* BBaPt3 in P4mm, #99: GGA-PBEsol K_0 153 GPa
* FeLa in Cmcm, #63: MACE-MPA-0 (machine-learned potential) K_0 33 GPa
* Cu2HgS3SeSi in Cm, #8: r2SCAN meta-GGA K_0 76 GPa
* Ga2In2La2O in I4/mmm, #139: GGA-PBEsol K_0 49 GPa
* NaCl-type tin selenide, starting from the Pmmn structure: r2SCAN+rVV10 K_0 57 GPa [expt.: SnSe (GeS-type orthorhombic (Phase I), Pnma): bulk modulus = 39.8 GPa (powder, 300 K, EOS fit to synchrotron XRD P-V data)]
* CuMn7O8 in P4/mmm, #123, in the Mg7CuO8 lattice: GGA-PBEsol K_0 158 GPa
* Ru4TiW3 in I4/mmm, #139: r2SCAN meta-GGA K_0 291 GPa
* AlCuNb in Imma, #74: GGA-PBEsol K_0 171 GPa
* Fe2Ni3Pd3 in Pmmm, #47: SevenNet-l3i5 (machine-learned potential) K_0 170 GPa
* Ru7Ta in Fm-3m, #225: SevenNet-0 (machine-learned potential) K_0 271 GPa
* HfZn in P4/nmm, #129: GGA-PBEsol K_0 113 GPa
* MgSi4Sr in P6/mmm, #191: PET-OMat-S (machine-learned potential) K_0 49 GPa